Within SCAN, MgNiFe4O8 in R3m (at 6 GPa) is found to have a net magnetic moment μ of 0.28 μB per atom. As measured, MgNiFe4O8 (alloy, Fd-3m) has a saturation moment per atom of 0.2132 μB (nanostructure, 5 K, SQUID saturation magnetization).
A two-dimensional crystal of HfSnSe4 was studied in HSEsol (remark: doubtful: the gap is so narrow that the bands may be crossed or inverted), where its calculated energy gap equals 0.13 eV.
Ir3Se8 in R-3 was studied in PW91, where its calculated energy gap equals 0.00 eV.
Within PBE, B2 MgAg in Pm-3m (-1.5% biaxial strain in the (001) plane) is found to have a min. optical phonon freq. at Γ (imag. as negative) of 199.0 cm^-1.
ordered W0.5Mo0.5O3 in Pm was studied in r2SCAN (remark: doubtful: it includes the strain energy of another functional's geometry), where its E_f equals -2.12 eV per atom.
rutile SnO2 in P42/mnm (-3% uniaxial strain along [001]) was studied in rigid-ion Morse (force field) (remark: without LO-TO splitting), where its ω_max(Γ) equals 865 cm^-1. When unstrained SnO2 (P42/mnm) is measured, the highest zone-centre phonon is 781 cm⁻¹ (Raman).
Within PET-OMat-S (machine-learned potential), TiNbCo4 in F-43m is found to have a min. optical phonon freq. at Γ (imag. as negative) of 34.97 cm^-1.
Within PBE, ordered Ta0.5Nb0.5C in R-3m (+1.5% biaxial strain in the (0001) plane) is found to have a cell length a of 3.215 angstrom, a c-axis lattice parameter of 15.37 angstrom, a mass density of 10.79 g/cm³, an average nearest-neighbor distance of 2.250 angstrom, a minimum first-shell distance around Ta of 2.244 angstrom and a longest Ta bond length in the first coordination shell of 2.244 angstrom.